Calculated properties

| Compound | Space group | System | Theory | Remark | Result | experimental value |
|---|---|---|---|---|---|---|
| BaSi2 | P4332 | +2.4% biaxial strain in the (001) plane | DFT (PBEsol) | - | calculated band gap Eg 0.00 eV | unstrained BaSi2 (orthorhombic, BaSi2 type, Pnma): band gap = 1.3 eV (300 K, indirect; one of two listed values) |
| cubic CsPo | F-43m, #216 | - | r2SCAN meta-GGA | - | density ρ 3.209 g cm⁻³; ⟨dNN⟩ 3.859 Å; a-axis length 8.911 Å; shortest distance between cesium and a neighbouring atom 3.859 Å | - |
| VNb2CN2 | P-3m1 | - | r2SCAN meta-GGA | doubtful: a missing or small moment may come from starting with too little spin, or none | volume per atom 10.2 Å3/atom | - |
| GaB3N2P2 | - | two-dimensional (2D) nanosheet, -2% uniaxial strain in its plane, at right angles to a shortest lattice vector | DFT (PBEsol) | - | calculated smallest direct gap 2.018 eV | - |
| orthorhombic Ge2SeS3 | Pmc21, #26 | - | PET-OMat-S (machine-learned potential) | - | formation energy from the elements -0.01 eV/atom | - |
| triclinic Ta9S8 | P1, #1 | - | r2SCAN meta-GGA | - | N(E) within ~0.4 eV of EF 0.388 states/eV per atom | - |
| TiAl3-type Pt3V | - | -3% uniaxial strain along [001] | MEAM (force field) | - | volume per atom 14.3 Å3/atom | unstrained Pt3V (I4/mmm): volume = 14.36 Å³/atom (diffraction) |
| tetragonal Pd8Ge | I4/mmm, #139 | - | HSE06 hybrid DFT | - | formation energy from the elements -0.26 eV/atom | - |
| NaCuBrI | P3m1 | on the lattice of AgCuBrI | r2SCAN meta-GGA | without LO-TO splitting | maximum zone-center phonon frequency (no LO-TO splitting) 216 cm^-1 | - |
| monoclinic Hf2Nb2S7Te | Pm, #6 | - | rVV10 | - | formation energy from the elements -1.18 eV/atom | - |
| tetragonal Ni2CeP2 | I4/mmm, #139 | - | LAK | - | calculated band gap Eg 0.00 eV | - |
| tetragonal MoLa2O6 | I-42m, #121 | - | PBEsol+SOC | - | calculated smallest direct gap 3.618 eV | band gap = 3.65 eV (powder, absorption edge from reflection spectrum) |
| MgPb4S3Se2 | I4/mmm | - | PET-OMAD-S (machine-learned potential) | - | minimum optical phonon frequency ω_min at the Γ point (imaginary modes negative) -126.2 cm^-1 | - |
| UReB3 | P63/mmc | +1.6% uniaxial strain along [11-20] | r2SCAN meta-GGA | - | a-axis length 5.071 Å; cell length c 5.081 Å; density ρ 13.28 g cm⁻³; ⟨dNN⟩ 2.013 Å; minimum first-shell distance around B 1.728 Å; maximum distance from B to its first-shell neighbors 1.738 Å | unstrained UReB3 (P63/mmc): a = 5.083, c = 5.095 Å (diffraction) |
| monoclinic Mo6WTa2 | C2/m, #12 | +2% uniaxial strain along [001] | DFT (PBEsol) | - | calculated band gap Eg 0.00 eV | - |
| tetragonal YSrF5 | P4/mmm, #123 | - | WC | - | effective mass of electrons 0.84 m_0 | - |
| orthorhombic Co2Hf2SiGe3 | Amm2, #38 | - | r2SCAN+rVV10 | - | calculated band gap Eg 0.00 eV | - |
| CsKNa2Te2 | I-4m2 | - | DFT (PBEsol) | - | hole eff. mass (directional harmonic avg.) 0.956 m_0; ΔE relative to the P4mm configuration -3.300 meV atom⁻¹ | - |
| tetragonal Bi3In3Pd | I4mm, #107 | - | DFT (PBEsol) | doubtful | N(E) within ~0.2 eV of EF 0.470 states/eV per atom | - |
| orthorhombic NiBiO3 | Pnma, #62 | - | r2SCAN meta-GGA | doubtful: a missing or small moment may come from starting with too little spin, or none | a-axis length 5.487 Å; b 7.561 Å; cell length c 5.350 Å; density ρ 9.446 g cm⁻³; ⟨dNN⟩ 2.027 Å | - |
| Hf3NbRh12 | Im-3m | at 4 GPa | r2SCAN meta-GGA | - | N(E) within ~0.4 eV of EF 0.744 states/eV per atom | - |
| Rb2SeI6 | Fm-3m | - | HSE06 hybrid DFT | - | effective mass of electrons 0.27 m_0 | - |
| monoclinic MoBa3O6 | C2/m, #12 | - | HSE06 hybrid DFT | - | a-axis length 10.48 Å; b 6.089 Å; cell length c 6.280 Å; density ρ 5.992 g cm⁻³; ⟨dNN⟩ 2.135 Å; lattice parameter β (conventional cell) 123.3 degrees | - |
| monoclinic Pt2CaSrO6 | C2/m, #12 | - | optB88-vdW | - | calculated smallest direct gap 1.056 eV | - |
| monoclinic IrLa4SeS2 | P2/m, #10 | -1.2% uniaxial strain along [001] | r2SCAN meta-GGA | - | a-axis length 7.410 Å; b 4.181 Å; cell length c 7.384 Å; density ρ 6.876 g cm⁻³; ⟨dNN⟩ 2.932 Å; minimum first-shell distance around La 2.870 Å | - |
| triclinic NiZr2Si | P-1, #2 | - | PET-MAD-S 1.6 (machine-learned potential) | - | ΔE relative to the Pmma configuration -49.39 meV atom⁻¹ | - |
| TaReGe | P-62m | on the lattice of TaCrGe | MS-B86bl | - | N(E) within ~0.2 eV of EF 0.717 states/eV per atom | - |
| hexagonal HgSrAs | P-6m2, #187 | - | PET-OMAD-S (machine-learned potential) | - | volume per atom 26.7 Å3/atom | - |
| orthorhombic AlOBr | Pmmn, #59 | - | r2SCAN+D3(BJ) | - | calculated smallest direct gap 5.402 eV | - |
| chalcopyrite AgInS2 | I-42d | -0.5% uniaxial strain along [110] | HSE06 hybrid DFT | - | a-axis length 5.896 Å; cell length c 11.39 Å; density ρ 4.812 g cm⁻³; ⟨dNN⟩ 2.499 Å; minimum first-shell distance around S 2.474 Å; maximum distance from S to its first-shell neighbors 2.576 Å | unstrained AgInS2 (chalcopyrite, I-42d): a = 5.87 Å, density = 5 g/cm³ (X-ray) |
| hexagonal CuLaSb | P63/mmc, #194 | - | r2SCAN meta-GGA | - | formation energy from the elements -0.93 eV/atom | - |
| HfSiO4 | F-43m | +2.4% uniaxial strain along [110] | evGW0@r2SCAN | - | calculated smallest direct gap 7.388 eV | - |